Computed values

Within LDA, Cu2ZnSnS4 (space group I-4) (remark: doubtful) is found to have a calculated width of the largest electronic gap close to EF of 0.203 eV.
Within GGA-PBEsol, cubic BaSnO₃ (space group Pm3̄m, #221) is found to have a calculated width of the largest electronic gap close to EF of 0.821 eV and a calculated HOMO-LUMO gap of 0.821 eV. As measured, BaSnO3 (Pm-3m) has a band gap of 3.1 eV (perovskite).
A neutral Se-on-S antisite in Pb2SSe (space group P3m1) (36-atom cell) was studied in GGA-PBE, where its calculated width of the largest electronic gap close to EF equals 1.159 eV and its calculated HOMO-LUMO gap equals 1.159 eV. In experiments on undoped PbS0.5Se0.5 (alloy, Fm-3m), the band gap is 0.33 eV (300 K).
Within HSE06, H_{O} (next to 3 Ca and 3 Sr) in Sr₂CaO₃ (space group P3̄m1, #164) (-2.4% (0001) biaxial strain ({111} of the parent cubic lattice), 1 out of 12 replaced) is found to have a calculated width of the largest electronic gap close to EF of 4.501 eV and a calculated HOMO-LUMO gap of 0.000 eV.
Within GGA-PBE, Ge_{P} in Al₂PAs (space group P4̄m2, #115) (Ge doping level: 25%) is found to have a calculated width of the largest electronic gap close to EF of 1.110 eV and a calculated HOMO-LUMO gap of 0.000 eV.
In₃Ga₂AlP₆ (space group Cm, #8) was studied in B3LYP, where its calculated width of the largest electronic gap close to EF equals 2.284 eV and its calculated HOMO-LUMO gap equals 2.284 eV.
In₂GaAlO₆ (space group P6̄m2, #187) was studied in GGA-PBE, where its calculated width of the largest electronic gap close to EF equals 1.640 eV and its calculated HOMO-LUMO gap equals 1.640 eV.
GaAlSb₂ (space group Pm, #6) was studied in HSE06@PBE, where its calculated width of the largest electronic gap close to EF equals 1.023 eV and its calculated HOMO-LUMO gap equals 1.023 eV.
Taᵢ[0] in M'-type YTaO₄ (calculated in a cell of 24 atoms) was studied in r²SCAN, where its calculated width of the largest electronic gap close to EF equals 2.812 eV and its calculated HOMO-LUMO gap equals 0.465 eV. In the lab, YTaO4 (P2/c) shows an optical gap of 5.1 eV (at an unstated temperature, from absorption and luminescence, on a powder).
Within PBE0@PBE, a neutral H interstitial in Si3CO8 (space group C2) (24-atom cell) (remark: doubtful) is found to have a calculated width of the largest electronic gap close to EF of 4.248 eV.
Within GGA-PBEsol, Biᵢ[0] in Cs₂NaBiF₆ (space group P4/mmm, #123) (calculated in a cell of 30 atoms) (remark: doubtful: the moment doesn't fit the electron count, so bands are partly filled on this k-mesh) is found to have a calculated width of the largest electronic gap close to EF of 0.605 eV and a calculated HOMO-LUMO gap of 0.000 eV.
Within BLYP, V_{Si}[0] in rutile-type SiO₂ (calculated in a cell of 24 atoms) (remark: doubtful: the moment doesn't fit the electron count, so bands are partly filled on this k-mesh) is found to have a calculated width of the largest electronic gap close to EF of 5.523 eV and a calculated HOMO-LUMO gap of 0.000 eV. Measurements on undoped SiO2 (P42/mnm) find an optical gap of 8.75 eV (single crystal, 290 K, optical absorption threshold).
Ti_{Sc} in RbCdScN₂ (space group P4̄m2, #115) (Ti doping level: 16.7%) was studied in GGA-PBE, where its calculated width of the largest electronic gap close to EF equals 0.314 eV and its calculated HOMO-LUMO gap equals 0.000 eV.
Within PBE+D3(BJ), InGa₃N₄ (space group P6₃mc, #186) is found to have a calculated width of the largest electronic gap close to EF of 1.157 eV and a calculated HOMO-LUMO gap of 1.157 eV. In experiments on In0.25Ga0.75N (alloy, wurtzite, P63mc), the band gap is 2.71 eV (film, spectroscopic ellipsometry).
Within optB88-vdW, V_{O}[0] (site 5 of 6) in Ba₂SrTi₃O₉ (space group Pmm2, #25) (calculated in a cell of 30 atoms) (remark: doubtful: the moment doesn't fit the electron count, so bands are partly filled on this k-mesh) is found to have a calculated width of the largest electronic gap close to EF of 1.894 eV and a calculated HOMO-LUMO gap of 0.000 eV.
Within GGA-PBE, B_{Ge} in GeSiO₄ (space group P4̄2₁m, #113) (substituted fraction x = 1/4) is found to have a calculated width of the largest electronic gap close to EF of 3.595 eV and a calculated HOMO-LUMO gap of 0.000 eV.
V_{S}[0] (site 3 of 4) in Hf₃ZrS₈ (space group C2/m, #12) (calculated in a cell of 24 atoms) was studied in GGA-PBE (remark: doubtful: the moment doesn't fit the electron count, so bands are partly filled on this k-mesh), where its calculated width of the largest electronic gap close to EF equals 0.386 eV and its calculated HOMO-LUMO gap equals 0.000 eV.
Within HSE06@PBE, Bi_{Sb}[0] in BiSbN₂F₂ (space group C2/c, #15) (calculated in a cell of 24 atoms) is found to have a calculated width of the largest electronic gap close to EF of 1.866 eV and a calculated HOMO-LUMO gap of 1.866 eV.
Within GGA-PBE, Ge5SiN8 (space group Pm) is found to have a calculated width of the largest electronic gap close to EF of 2.559 eV and a calculated HOMO-LUMO gap of 2.559 eV.
Within HSE06, V_{Th}[0] in thorite (ThSiO₄) (calculated in a cell of 36 atoms) is found to have a calculated width of the largest electronic gap close to EF of 4.401 eV, a calculated HOMO-LUMO gap of 1.477 eV, a net spin magnetic moment per cell of 4 μB and a largest atomic spin magnetic moment of 0.402 μB.
Within HSE06@PBE, V_{O}[0] in rosiaite-type SrSb₂O₆ (calculated in a cell of 27 atoms) is found to have a calculated width of the largest electronic gap close to EF of 2.603 eV and a calculated HOMO-LUMO gap of 2.603 eV. Measurements on undoped SrSb2O6 (P-31m) find a band gap of 5.0 eV (powder, optical).
Sn_{Si}[0] (site 1 of 7) in SnGe₄Si₇ (space group P1, #1) (calculated in a cell of 24 atoms) was studied in GGA-PBE, where its calculated width of the largest electronic gap close to EF equals 0.208 eV and its calculated HOMO-LUMO gap equals 0.208 eV.
Within SCAN, rutile MgF2 (space group P42/mnm) is found to have a calculated width of the largest electronic gap close to EF of 7.633 eV and a calculated HOMO-LUMO gap of 7.633 eV. In the lab, it shows a band gap of 12.4 eV (reflectance).
Within LDA+U, stannite Cu₂CoSnS₄ is found to have a calculated width of the largest electronic gap close to EF of 0.254 eV and a calculated HOMO-LUMO gap of 0.254 eV.
TaNbO₅ (space group P2/m, #10) was studied in HSE06, where its calculated width of the largest electronic gap close to EF equals 4.138 eV and its calculated HOMO-LUMO gap equals 4.138 eV.
Within GGA-PBEsol, ScTaO₄ (space group Cmmm, #65) (biaxially strained by -3% in the (100) plane (tetragonal {110})) is found to have a calculated width of the largest electronic gap close to EF of 2.444 eV and a calculated HOMO-LUMO gap of 2.444 eV.
Within GGA-PBE, Se_{P} in B3 AlP (substituted fraction x = 1/16) is found to have a calculated width of the largest electronic gap close to EF of 1.417 eV and a calculated HOMO-LUMO gap of 0.000 eV. Experiment gives undoped AlP (F-43m) a band gap of 2.5 eV.
Ge_{Ga} in hexagonal GaS ((0001)-oriented, in-plane biaxial strain of +0.8%, 1 of 16 sites doped) was studied in LDA (remark: doubtful: the moment doesn't fit the electron count, so bands are partly filled on this k-mesh), where its calculated width of the largest electronic gap close to EF equals 0.387 eV and its calculated HOMO-LUMO gap equals 0.000 eV. In experiments on undoped GaS (P63/mmc), the band gap is 2.5 eV.
Lu_{Ca} in cotunnite-type CaH₂ (substituted fraction x = 1/8) was studied in WC, where its calculated width of the largest electronic gap close to EF equals 2.711 eV and its calculated HOMO-LUMO gap equals 0.000 eV.
As_{S} (site 1 of 2) in Ge₆S₂SeTe₃ (space group P1, #1) (substituted fraction x = 1/4) was studied in r²SCAN, where its calculated width of the largest electronic gap close to EF equals 0.392 eV and its calculated HOMO-LUMO gap equals 0.000 eV.
A sheet of MoS2 was studied in HSE06@PBE, where its calculated width of the largest electronic gap close to EF equals 2.224 eV and its calculated HOMO-LUMO gap equals 2.224 eV.
A neutral Sb-on-Al antisite (site 2 of 2) in GaAl4Sb5 (space group Cm) (50-atom cell) was studied in HSE03 (remark: doubtful), where its calculated width of the largest electronic gap close to EF equals 0.729 eV and its calculated HOMO-LUMO gap equals 0.729 eV. In experiments on Al0.8Ga0.2Sb (alloy, F-43m), the band gap is 1.49 eV (300 K, cast ingot, p-type 8.6e17 to 2.8e18 cm-3, optical).